Computed values

cesium manganese iodide (P63/mmc); r²SCAN (remark: doubtful); electron effective mass 1.88 mₑ
Ni2In-type Mn2Sn; PBE (remark: doubtful); mean atomic volume 16 Å³ per atom [measured: volume 15.48 Å³/atom (diffraction)]
NbO4Ta (Cmmm); PBEsol; lattice parameter a 6.975 Å; b-axis length 6.980 Å; lattice constant c 2.876 Å; volumetric mass density 8.014 g/cc; avg. NN distance r_NN 2.013 Å
SiGe5N8 (I-4), +1.5% biaxial strain in the (001) plane; PBE; electron effective mass 0.24 mₑ
Ag2Cu3Pt (P4mm); PET-OMat-S (machine-learned potential); mean atomic volume 14 Å³ per atom
SiC (Pmma); GFN1-xTB (tight binding) (remark: doubtful: it relaxed to a cell whose proportions differ from the given one's by over 8%); mean atomic volume 12 Å³ per atom [measured: SiC (R3m): volume 10.33 Å³/atom (diffraction)]
C2Ge2Si3Zr (Cmm2); PET-OMAD-S (machine-learned potential); heat of formation 0.1 eV atom⁻¹
rhombohedral BiFeO3 (R3c); CHGNet 0.3.0 (machine-learned potential); mean atomic volume 13 Å³ per atom [measured: volume 12.48 Å³/atom (diffraction)]